Calculated properties

According to r2SCAN meta-GGA, NiC4N6 (P4_2/mnm, no. 136) has a largest spin moment on one atom of 1.686 μB. Experimentally, NiC4N6 (Pnnm) has an ordered moment of 2.21 μB (for Ni, neutron powder diffraction).